{"formula": "Y2SiH", "sg": "No. 63", "xc": "r2SCAN meta-GGA", "maximum on-site magnetic moment [μ_B]": 0.09, "magnetization [T]": 0.11, "magnitude of the spin polarisation P at the Fermi energy [%]": 59}
{"formula": "CaEuTbNbO6", "sg": "P-1", "xc": "r2SCAN meta-GGA", "remark": "4f moments left out", "maximum on-site magnetic moment [μ_B]": 6.59, "magnetization [T]": 0.00, "energy of the lowest non-ferromagnetic order relative to the ferromagnetic state [meV per magnetic atom]": -3}
{"formula": "NdFeGe2", "sg": "No. 11", "xc": "r2SCAN meta-GGA", "remark": "4f moments left out", "maximum on-site magnetic moment [μ_B]": 2.02, "magnetization [T]": 0.00, "magnitude of the spin polarisation P at the Fermi energy [%]": 0.00, "energy of the lowest non-ferromagnetic order relative to the ferromagnetic state [meV per magnetic atom]": -60}
{"formula": "CdNi2F6", "sg": "P-31m", "xc": "r2SCAN+U", "remark": "the magnetic order is undecided", "maximum on-site magnetic moment [μ_B]": 1.75, "magnetization [T]": 0.00, "energy of the lowest non-ferromagnetic order relative to the ferromagnetic state [meV per magnetic atom]": 0.0}
{"formula": "La2InTe", "sg": "Fm-3m", "xc": "r2SCAN meta-GGA", "maximum on-site magnetic moment [μ_B]": 0.27, "magnetization [T]": 0.05, "magnitude of the spin polarisation P at the Fermi energy [%]": 23, "energy of the lowest non-ferromagnetic order relative to the ferromagnetic state [meV per magnetic atom]": 9}
{"formula": "HoFe2B2", "sg": "No. 139", "xc": "r2SCAN+rVV10", "remark": "4f moments left out", "maximum on-site magnetic moment [μ_B]": 1.78, "magnetization [T]": 0.64, "magnitude of the spin polarisation P at the Fermi energy [%]": 27, "energy of the lowest non-ferromagnetic order relative to the ferromagnetic state [meV per magnetic atom]": 6}
{"formula": "Co3(C2O4)(SeO3)2", "sg": "C2/m", "xc": "r2SCAN+U", "maximum on-site magnetic moment [μ_B]": 2.62, "magnetization [T]": 0.00, "energy of the lowest non-ferromagnetic order relative to the ferromagnetic state [meV per magnetic atom]": -11}
{"formula": "MoFe2B4", "sg": "Immm", "xc": "r2SCAN meta-GGA", "maximum on-site magnetic moment [μ_B]": 1.92, "magnetization [T]": 0.00, "magnitude of the spin polarisation P at the Fermi energy [%]": 0.00, "energy of the lowest non-ferromagnetic order relative to the ferromagnetic state [meV per magnetic atom]": -86}
{"formula": "SrMn2P2", "sg": "I4/mmm", "xc": "r2SCANh", "maximum on-site magnetic moment [μ_B]": 3.94, "magnetization [T]": 0.00}
{"formula": "Pm6ZnSe4", "sg": "Cmcm", "xc": "r2SCAN+rVV10", "remark": "4f moments left out; the magnetic order is undecided", "maximum on-site magnetic moment [μ_B]": 0.08, "magnetization [T]": 0.03, "magnitude of the spin polarisation P at the Fermi energy [%]": 1}
{"formula": "ZrCo3Si2", "sg": "No. 12", "xc": "r2SCAN meta-GGA", "maximum on-site magnetic moment [μ_B]": 0.99, "magnetization [T]": 0.00, "magnitude of the spin polarisation P at the Fermi energy [%]": 0.00, "energy of the lowest non-ferromagnetic order relative to the ferromagnetic state [meV per magnetic atom]": -15}
{"formula": "Ag6(TeO6)(O2)", "sg": "No. 2", "xc": "r2SCANh", "maximum on-site magnetic moment [μ_B]": 0.55, "magnetization [T]": 0.00, "energy of the lowest non-ferromagnetic order relative to the ferromagnetic state [meV per magnetic atom]": -1}
{"formula": "K2FeO4", "sg": "No. 62", "xc": "r2SCAN+U", "remark": "the magnetic order is undecided", "maximum on-site magnetic moment [μ_B]": 1.42, "magnetization [T]": 0.00, "energy of the lowest non-ferromagnetic order relative to the ferromagnetic state [meV per magnetic atom]": -1}
{"formula": "full-Heusler Fe2MnGe", "xc": "r2SCAN meta-GGA", "maximum on-site magnetic moment [μ_B]": 2.97, "magnetization [T]": 0.00, "magnitude of the spin polarisation P at the Fermi energy [%]": 0.00, "energy of the lowest non-ferromagnetic order relative to the ferromagnetic state [meV per magnetic atom]": -109, "measured": "Fe2MnGe (hexagonal DO19, P63/mmc): saturation moment per atom 1.255 μB (5 K, vibrating sample magnetometry)"}
{"formula": "Sc2MgN", "sg": "No. 194", "xc": "r2SCAN meta-GGA", "maximum on-site magnetic moment [μ_B]": 0.18, "magnetization [T]": 0.00, "magnitude of the spin polarisation P at the Fermi energy [%]": 0.00, "energy of the lowest non-ferromagnetic order relative to the ferromagnetic state [meV per magnetic atom]": -4}
{"formula": "Hf2CoAs", "sg": "No. 11", "xc": "r2SCAN meta-GGA", "maximum on-site magnetic moment [μ_B]": 0.78, "magnetization [T]": 0.00, "magnitude of the spin polarisation P at the Fermi energy [%]": 0.00, "energy of the lowest non-ferromagnetic order relative to the ferromagnetic state [meV per magnetic atom]": -10}
{"formula": "Tb2Co2In", "sg": "No. 65", "xc": "r2SCAN meta-GGA", "remark": "4f moments left out", "maximum on-site magnetic moment [μ_B]": 1.53, "magnetization [T]": 0.00, "magnitude of the spin polarisation P at the Fermi energy [%]": 0.00, "energy of the lowest non-ferromagnetic order relative to the ferromagnetic state [meV per magnetic atom]": -30}
{"formula": "NiPd4Al", "sg": "Cmmm", "xc": "r2SCAN meta-GGA", "maximum on-site magnetic moment [μ_B]": 0.89, "magnetization [T]": 0.00, "magnitude of the spin polarisation P at the Fermi energy [%]": 0.00, "energy of the lowest non-ferromagnetic order relative to the ferromagnetic state [meV per magnetic atom]": -11}
{"formula": "scheelite-type LiGdMo2O8", "sg": "No. 82", "xc": "r2SCAN+U", "remark": "the magnetic order is undecided", "maximum on-site magnetic moment [μ_B]": 6.89, "magnetization [T]": 0.55, "energy of the lowest non-ferromagnetic order relative to the ferromagnetic state [meV per magnetic atom]": 0.0}
{"formula": "Gd6WO12", "sg": "R-3", "xc": "HSE06 hybrid DFT", "maximum on-site magnetic moment [μ_B]": 6.84, "magnetization [T]": 0.00, "energy of the lowest non-ferromagnetic order relative to the ferromagnetic state [meV per magnetic atom]": -3}
{"formula": "BaCrF7", "sg": "No. 14", "xc": "r2SCAN meta-GGA", "remark": "the magnetic order is undecided", "maximum on-site magnetic moment [μ_B]": 1.25, "magnetization [T]": 0.00, "energy of the lowest non-ferromagnetic order relative to the ferromagnetic state [meV per magnetic atom]": -1}
{"formula": "MnTi3Se6", "sg": "No. 148", "xc": "r2SCAN meta-GGA", "maximum on-site magnetic moment [μ_B]": 4.19, "magnetization [T]": 0.17, "energy of the lowest non-ferromagnetic order relative to the ferromagnetic state [meV per magnetic atom]": 36}
{"formula": "NiMnO2(OH)", "sg": "No. 36", "xc": "r2SCAN meta-GGA", "maximum on-site magnetic moment [μ_B]": 3.19, "magnetization [T]": 0.00, "energy of the lowest non-ferromagnetic order relative to the ferromagnetic state [meV per magnetic atom]": -75}
{"formula": "CaNiAs2O7", "sg": "P21/c", "xc": "r2SCAN+U", "maximum on-site magnetic moment [μ_B]": 1.70, "magnetization [T]": 0.00, "energy of the lowest non-ferromagnetic order relative to the ferromagnetic state [meV per magnetic atom]": -5}
{"formula": "Fe5Si", "sg": "No. 164", "xc": "r2SCAN meta-GGA", "maximum on-site magnetic moment [μ_B]": 2.73, "magnetization [T]": 2.12, "magnitude of the spin polarisation P at the Fermi energy [%]": 48, "energy of the lowest non-ferromagnetic order relative to the ferromagnetic state [meV per magnetic atom]": 52}
{"formula": "Ag2MnGeSe4", "sg": "I-4", "xc": "r2SCAN meta-GGA", "maximum on-site magnetic moment [μ_B]": 4.26, "magnetization [T]": 0.00, "energy of the lowest non-ferromagnetic order relative to the ferromagnetic state [meV per magnetic atom]": -10}
{"formula": "LiY3Ga", "sg": "Cmcm", "xc": "r2SCAN meta-GGA", "maximum on-site magnetic moment [μ_B]": 0.27, "magnetization [T]": 0.00, "magnitude of the spin polarisation P at the Fermi energy [%]": 0.00, "energy of the lowest non-ferromagnetic order relative to the ferromagnetic state [meV per magnetic atom]": -35}
{"formula": "CaLaMnNbO6", "sg": "No. 4", "xc": "r2SCAN+U", "maximum on-site magnetic moment [μ_B]": 4.18, "magnetization [T]": 0.00, "energy of the lowest non-ferromagnetic order relative to the ferromagnetic state [meV per magnetic atom]": -6}
{"formula": "Ba3NbO6", "sg": "P1", "xc": "r2SCAN+rVV10", "remark": "the magnetic order is undecided", "maximum on-site magnetic moment [μ_B]": 0.52, "magnetization [T]": 0.07, "energy of the lowest non-ferromagnetic order relative to the ferromagnetic state [meV per magnetic atom]": 1}
{"formula": "Ta3GaN", "sg": "Pm-3m", "xc": "r2SCAN meta-GGA", "maximum on-site magnetic moment [μ_B]": 0.06, "magnetization [T]": 0.07, "magnitude of the spin polarisation P at the Fermi energy [%]": 19}
{"formula": "Y4CoGe8", "sg": "No. 25", "xc": "r2SCAN meta-GGA", "remark": "the magnetic order is undecided", "maximum on-site magnetic moment [μ_B]": 0.42, "magnetization [T]": 0.00, "magnitude of the spin polarisation P at the Fermi energy [%]": 0.00, "energy of the lowest non-ferromagnetic order relative to the ferromagnetic state [meV per magnetic atom]": -4}
{"formula": "ordered Fe3Ga0.5Al0.5", "sg": "No. 65", "xc": "r2SCAN meta-GGA", "maximum on-site magnetic moment [μ_B]": 2.59, "magnetization [T]": 1.75, "magnitude of the spin polarisation P at the Fermi energy [%]": 49, "energy of the lowest non-ferromagnetic order relative to the ferromagnetic state [meV per magnetic atom]": 44}